Cu5Ge (C2/m); LDA (VWN); computed band gap: 0.00 eV
RaSnCl6 (R-3); HSEsol; computed band gap: 3.88 eV
LaScO3 (lanthanum scandate) (R3c); r2SCAN; computed direct gap Eg,dir: 4.686 eV [measured: LaScO3 (Pnma): band gap 6.0 eV (onset of optical conductivity)]
MnCoNiCd (F-43m); r2SCAN; magnetization M: 1.38 μB/atom